{"compound": "ordered GaSe0.5S0.5", "system": "atomically thin sheet", "method": "DFT-PBE", "remark": "without LO-TO splitting", "maximum zone-center phonon frequency (no LO-TO splitting) [cm^-1]": 334}
{"compound": "ordered Hf0.25Zr0.75S0.5Se1.5", "space_group": "Pm", "method": "SevenNet-0+D3(BJ) (machine-learned potential)", "remark": "without LO-TO splitting", "maximum zone-center phonon frequency (no LO-TO splitting) [cm^-1]": 305}
{"compound": "PbBr2", "space_group": "Cmce", "system": "+1% biaxial strain in the (001) plane, other dimensions held", "method": "DFT (LDA)", "remark": "without LO-TO splitting", "maximum zone-center phonon frequency (no LO-TO splitting) [cm^-1]": 150}
{"compound": "rock-salt NaH", "method": "DFT-PBEsol", "remark": "without LO-TO splitting", "maximum zone-center phonon frequency (no LO-TO splitting) [cm^-1]": 520, "lab value": "highest zone-centre phonon = 500.3 cm⁻¹ (powder, zone-centre TO phonon)"}
{"compound": "delafossite AgInO2", "space_group": "R-3m", "system": "-3.6% biaxial strain in the (10-10) plane, other dimensions held", "method": "PET-OMAD-S (machine-learned potential)", "remark": "without LO-TO splitting", "maximum zone-center phonon frequency (no LO-TO splitting) [cm^-1]": 684, "lab value": "unstrained AgInO2 (3-layer polytype, R-3m): highest zone-centre phonon = 614 cm⁻¹ (powder, Raman)"}
{"compound": "ordered Cs0.5Rb0.5SnCl3", "space_group": "P4/mmm", "method": "PET-OMat-S (machine-learned potential)", "remark": "without LO-TO splitting", "maximum zone-center phonon frequency (no LO-TO splitting) [cm^-1]": 224}
{"compound": "ordered Sn0.5Si0.5O2", "space_group": "F-43m", "method": "r²SCAN+D3(BJ)-ATM", "remark": "without LO-TO splitting", "maximum zone-center phonon frequency (no LO-TO splitting) [cm^-1]": 1113}
{"compound": "NbCr2Si6", "space_group": "C222", "method": "MACE-MPA-0 (machine-learned potential)", "remark": "without LO-TO splitting", "maximum zone-center phonon frequency (no LO-TO splitting) [cm^-1]": 419}
{"compound": "CuScSn2O6", "space_group": "Pmm2", "method": "MACE-MPA-0 (machine-learned potential)", "remark": "without LO-TO splitting", "maximum zone-center phonon frequency (no LO-TO splitting) [cm^-1]": 675}
{"compound": "Sn2GeSi7", "space_group": "Imm2", "method": "DFT-PBEsol", "remark": "without LO-TO splitting", "maximum zone-center phonon frequency (no LO-TO splitting) [cm^-1]": 467}
{"compound": "Na2BiVO6", "space_group": "R3", "method": "MACE-MPA-0 (machine-learned potential)", "remark": "without LO-TO splitting", "maximum zone-center phonon frequency (no LO-TO splitting) [cm^-1]": 717}
{"compound": "YSc2Al3N6", "space_group": "C2/m", "system": "biaxially strained by -2% in the (001) plane", "method": "DFT-PBEsol", "remark": "without LO-TO splitting", "maximum zone-center phonon frequency (no LO-TO splitting) [cm^-1]": 721}
{"compound": "ordered Ga0.8Al0.2P0.2As0.8", "space_group": "R3m", "method": "SevenNet-0+D3(BJ) (machine-learned potential)", "remark": "without LO-TO splitting", "maximum zone-center phonon frequency (no LO-TO splitting) [cm^-1]": 347}
{"compound": "rock-salt InN", "space_group": "Fm-3m", "method": "DFT (LDA)", "remark": "without LO-TO splitting", "maximum zone-center phonon frequency (no LO-TO splitting) [cm^-1]": 284, "lab value": "InN (F-43m): highest zone-centre phonon = 457 cm⁻¹ (film, Raman scattering)"}
{"compound": "ThGeTe", "space_group": "I4/mmm", "method": "DFT-PBEsol", "remark": "without LO-TO splitting", "maximum zone-center phonon frequency (no LO-TO splitting) [cm^-1]": 189}
{"compound": "Ga2Al2As3Sb", "space_group": "Pm", "method": "MACE-MPA-0 (machine-learned potential)", "remark": "without LO-TO splitting", "maximum zone-center phonon frequency (no LO-TO splitting) [cm^-1]": 329}
{"compound": "HfScB2", "space_group": "Pmc2_1", "method": "PET-MAD-S 1.6 (machine-learned potential)", "remark": "without LO-TO splitting", "maximum zone-center phonon frequency (no LO-TO splitting) [cm^-1]": 651}
{"compound": "Al6P5N", "space_group": "P31m", "system": "biaxially strained by -1.2% in the (0001) plane", "method": "DFT-PBEsol", "remark": "without LO-TO splitting", "maximum zone-center phonon frequency (no LO-TO splitting) [cm^-1]": 612}
{"compound": "ordered LiCl0.75Br0.25", "space_group": "Cmmm", "system": "[100] axis strained by -3%, remaining dimensions unchanged", "method": "vdW-DF2", "remark": "without LO-TO splitting", "maximum zone-center phonon frequency (no LO-TO splitting) [cm^-1]": 414}
{"compound": "ordered PtSi0.25Ge0.75", "space_group": "I4mm", "method": "MACE-MPA-0 (machine-learned potential)", "remark": "without LO-TO splitting", "maximum zone-center phonon frequency (no LO-TO splitting) [cm^-1]": 341}
{"compound": "GaP", "space_group": "Pa-3", "system": "using the GaAs cell parameters", "method": "DFT-PBEsol", "remark": "without LO-TO splitting", "maximum zone-center phonon frequency (no LO-TO splitting) [cm^-1]": 319, "lab value": "unstrained GaP (zinc blende, F-43m): highest zone-centre phonon = 367.3 cm⁻¹ (300 K, Raman scattering)"}
{"compound": "Sn11Si", "space_group": "Cm", "method": "GFN1-xTB (tight binding)", "remark": "without LO-TO splitting", "maximum zone-center phonon frequency (no LO-TO splitting) [cm^-1]": 328}
{"compound": "ordered In0.25Ga0.75Se0.75S0.25", "space_group": "P3m1", "system": "pressurized to 1 GPa", "method": "PET-OMat-S+D3(BJ) (machine-learned potential)", "remark": "without LO-TO splitting", "maximum zone-center phonon frequency (no LO-TO splitting) [cm^-1]": 316}
{"compound": "LiBaF3", "space_group": "Pm-3m", "method": "DFT-PBEsol", "remark": "without LO-TO splitting", "maximum zone-center phonon frequency (no LO-TO splitting) [cm^-1]": 381}